Simulation summary

B2 cobalt aluminide in #221 / optB88-vdW / Poisson's ratio (Voigt–Reuss–Hill average) 0.253 / longitudinal sound speed in the polycrystalline material 7.202 km s⁻¹ / polycrystalline transverse sound velocity 4.140 km s⁻¹ / Debye characteristic temperature from elastic data 602.4 K; vs experiment: Debye temperature = 630 K (calorimetric, adiabatic low-temperature calorimetry)
Cu2RhPt in #156 / MACE-MPA-0 (machine-learned potential) (remark: without LO-TO splitting) / highest phonon wavenumber at q = 0 (without LO–TO splitting) 233 1/cm
vacancy-ordered double perovskite Rb2TiCl6 in Fm-3m / DFT-PBE / volume per atom 29.1 Å^3/atom; vs experiment: volume = 27.13 Å³/atom (diffraction)
SrCaF4 in R-3m, +3% biaxial strain in the (0001) plane / DFT-PBEsol / lattice parameter a 4.080 Å / unit-cell parameter c 18.81 Å / mass per unit volume 3.743 g/cc / avg. NN distance r_NN 2.376 Å / min. Ca–1NN distance 2.300 Å / longest Ca bond length in the first coordination shell 2.451 Å
Ga2AlAs3 in #44, +1.6% biaxial (001) strain at constant perpendicular cell length / DFT-PBEsol / E(ε) − E(0) 5.603 meV atom⁻¹ / mean biaxial stress (tension positive) 2.403 GPa
alpha-tantalum / DFT (r2SCAN) / volume per atom 18.1 Å^3/atom; vs experiment: volume = 18.06 Å³/atom (diffraction)
NiAgSn2Al2 in #187 / DFT-PBE / mass per unit volume 6.346 g/cc / avg. NN distance r_NN 2.650 Å / lattice parameter a 4.292 Å / unit-cell parameter c 7.512 Å / mean distance d_avg of the 11 nearest atoms from the Ni site 2.992 Å
SnGe3S4 in Pm / rev-vdW-DF2 / ΔH_f -0.44 eV/atom
GaAlAsSb in #156 / SevenNet-0 (machine-learned potential) / volume per atom 26.5 Å^3/atom
VWGe4 in #26 / DFT (r2SCAN) / mean density of states in a window of roughly ±0.4 eV centred on E_F 0.397 states/eV per atom
fcc cobalt / DFT-PBEsol / elastic stiffness coefficient c12 191.4 GPa / elastic stiffness coefficient c44 163.1 GPa / largest local spin magnetic moment μ_spin 1.696 Bohr magnetons / Poisson's ratio (Voigt–Reuss–Hill average) 0.291 / longitudinal sound speed in the polycrystalline material 6.482 km s⁻¹ / polycrystalline transverse sound velocity 3.520 km s⁻¹; vs experiment: C12 = 160 GPa (298 K), C44 = 92 GPa (298 K), Poisson's ratio = 0.337 (β (fcc), 298 K); Co (P63/mmc): longitudinal speed of sound = 5.827 km/s (298 K), transverse speed of sound = 3.1 km/s (293 K); Co (cubic close-packed (fcc), nanocrystalline, Fm-3m): ordered moment = 1.8 μB (film, 21.6 nm, for Co, 300 K, SQUID magnetometry)
Ca2ScNbO6 in P4/mmm, on the lattice of Sr2ScNbO6 / DFT (r2SCAN) (remark: doubtful) / electron band mass 0.46 m₀
TiSiC2 in #156, at 3 GPa / r2SCANh / calculated direct band gap 2.242 eV
HfSnO4 in #65, uniaxial strain ∥ [100]: +3%, transverse dimensions constant / WC / calculated band-gap energy 1.78 eV
K5LiF6 in P-3m1 / HSE06@PBE / calculated direct band gap 8.034 eV
YGaN2 in #156, keeping the InGaN2 lattice / DFT-PBE / bulk modulus B_0 165 GPa
MnV3F14 in C2/m / PBE+U / largest local spin magnetic moment μ_spin 4.650 Bohr magnetons
Sn2Sb2O7 in #14 / MACE-MPA-0 (machine-learned potential) / bulk modulus B_0 33 GPa
GaVTe4 in #10 / PW91 / mean density of states in a window of roughly ±0.4 eV centred on E_F 0.557 states/eV per atom / largest local spin magnetic moment μ_spin 1.604 Bohr magnetons
NaPt2S3 in #166 / PET-OMAD-S (machine-learned potential) (remark: without LO-TO splitting) / highest phonon wavenumber at q = 0 (without LO–TO splitting) 349 1/cm
ScGaN2 in #156 / DFT-PBE / volume per atom 13.2 Å^3/atom
Zn3Cr4O6F6 in #217 / DFT (r2SCAN) / largest local spin magnetic moment μ_spin 2.960 Bohr magnetons
magnesium metasilicate in #12 / DFT (r2SCAN) / calculated band-gap energy 5.42 eV; vs experiment: MgSiO3 (enstatite, Pbca): band gap = 8.8 eV (300 K, normal-incidence specular reflectance)
Co2PGe in #187 / DFT (LDA) / volume per atom 12.0 Å^3/atom
GeH2 in P43212, +3.38% shear strain between [100] and [001] / rev-vdW-DF2 / E(ε) − E(0) 0.456 meV atom⁻¹ / tangential stress 0.341 GPa
Si3P4 in P63/m, at 1.5 GPa / PBE+D3 / volume per atom 21.2 Å^3/atom
Cs3RbLi2In2F12 in #160 / DFT (r2SCAN) / ΔH_f -3.02 eV/atom
Ge5C3 in #215, uniaxial strain ∥ [001]: +2% / PET-OMat-S (machine-learned potential) / min. optical phonon freq. at Γ (imag. as negative) 139.3 1/cm
Zn2In2O5 in P63/mmc, +3% biaxial strain in the (0001) plane, other dimensions held / PBE0@PBE / calculated direct band gap 3.034 eV
titanium orthosilicate in #22, keeping the SnSiO4 lattice / DFT-PBEsol / calculated band-gap energy 3.54 eV
Hf4AgZnAl6 in #12 / DFT-PBEsol / mean density of states in a window of roughly ±0.4 eV centred on E_F 0.560 states/eV per atom
rock-salt KCl in Fm-3m / r2SCAN+D4 / ε(0) 4.6; vs experiment: static permittivity = 5.03 (293 K)